Calculated properties

When OsSbTe (P2_1/c) is calculated with r2SCAN+rVV10, the rigidity modulus is 92 GPa and the tensile modulus is 225 GPa.
We ran r2SCAN+rVV10 on AgAu2P5Ti (C2/m) and found that its density is 7.60 g/cm^3, its decomposition energy ΔE_d (compound minus competing phases) is 89 meV atom⁻¹, its cohesive energy of the solid is 4.01 eV per atom and its DOS at E_F is 0.16 per eV per atom.
When Ir5O8 (P-1) (no spin) is calculated with r²SCAN, the cell volume per atom is 11 A^3/atom.
We ran r²SCAN on Mn3Ni (P-4m2) and found that its ΔE_f is -0.1 eV per atom.
We ran r²SCAN on Ag2HfO5Si (Cmcm) and found that its net magnetic moment μ is 0.0 μB per atom.
We ran r2SCAN+rVV10 on Bi4Se5 (C2/m) and found that its cell volume per atom is 30 A^3/atom.
When the (010) surface of BaPbO3 (Imma) is calculated with r²SCAN (remark: may be polar), the surface energy per unit area is 1.0 J m⁻².
When orthorhombic I is calculated with r2SCAN+rVV10, the cell volume per atom is 41 A^3/atom. In the lab, it shows a volume of 42.63 Å³/atom (diffraction).
When the Fe4Nb4P4Ta (121) surface (I4/m) is calculated with r²SCAN, the work function is 4.2 eV.
When Ba2Cu2Se3 (C2/m) is calculated with r²SCAN, the cell volume per atom is 26 A^3/atom.
When Co2Pt (P-3m1) is calculated with r²SCAN, the net magnetic moment μ is 1.3 μB per atom.
When Ga2Ge (P2/c) is calculated with r²SCAN, the net magnetic moment μ is 0.0 μB per atom.
When Si5Y2 (P1) is calculated with r²SCAN, the ΔE_f is -0.5 eV per atom.
When Al4As4CaCd7S8 (R3m) is calculated with r2SCAN+rVV10, the ΔE_f is -0.8 eV per atom.
When MgNiH2 (P4/mmm) is calculated with r²SCAN, the mean reaction energy for full H2 release is 0.75 eV per molecule and the theoretical gravimetric H2 release capacity is 2.37 %.
We ran r2SCAN+rVV10 on AlBi2CuS5 (Pnma) and found that its ΔE_f is -0.6 eV per atom.
We ran r2SCAN+rVV10 on HfZrSnO6 (P21/c) and found that its ΔE_f is -3.2 eV per atom.
When Ni2B (P6222) is calculated with r²SCAN, the rigidity modulus is 107.4 GPa and the tensile modulus is 286 GPa.
When Mn4Se2Si (I4/mmm) is calculated with r²SCAN, the net magnetic moment μ is 0.0 μB per atom.
We ran r2SCAN+U on Ga2GeO5 (P-1) and found that its density is 5.74 g/cm^3. In the lab, Ga2GeO5 (Pnnm) shows a density of 4.98 g/cm³.
When CaCdSe2 (P3m1) is calculated with r²SCAN, the theoretical E_g is 0.0 eV.
We ran r2SCAN+rVV10 on LaMgGaTe4 (I-4) and found that its density is 5.53 g/cm^3, its decomposition energy ΔE_d (compound minus competing phases) is 81 meV atom⁻¹ and its cohesive energy of the solid is 3.76 eV per atom.
We ran r2SCAN+rVV10 on GeS3 (C2) and found that its cell volume per atom is 24 A^3/atom.
When ScGeBO5 (P-1) is calculated with r²SCAN, the cell volume per atom is 9 A^3/atom.
When FeLu4O10V (P1) is calculated with r2SCAN+U, the theoretical E_g is 1.6 eV.
When CoGaNbS4 (P2/m) is calculated with r2SCAN+rVV10, the cell volume per atom is 17 A^3/atom.
We ran r²SCAN on C2CuNi2 (P-3m1) and found that its density is 7.41 g/cm^3, its decomposition energy ΔE_d (compound minus competing phases) is 271 meV atom⁻¹, its cohesive energy of the solid is 5.41 eV per atom and its DOS at E_F is 0.38 per eV per atom.
We ran r2SCAN+rVV10 on Sb2Se7V (P-1) (remark: the magnetic order is undecided) and found that its net magnetic moment μ is 0.2 μB per atom.
When LiN4Ti2V (I-4m2) is calculated with r²SCAN, the largest atom-resolved magnetic moment is 0.86 μ_B, the magnetisation μ_0M is 0.00 T and the absolute value of the spin polarization at E_F is 0.00 %.
When Co3IO14Y4 (R-3m) is calculated with r2SCAN+U (remark: the magnetic order is undecided), the largest atom-resolved magnetic moment is 2.03 μ_B, the magnetisation μ_0M is 0.09 T and the energy by which FM order is favored over the best competing order is -16 meV per magnetic atom.
When GeNiO5Ru (P-1) is calculated with r2SCAN+U, the theoretical E_g is 0.4 eV.
When AuBa6Hf4O18Sc (Immm) is calculated with HSE, the theoretical E_g is 2.8 eV.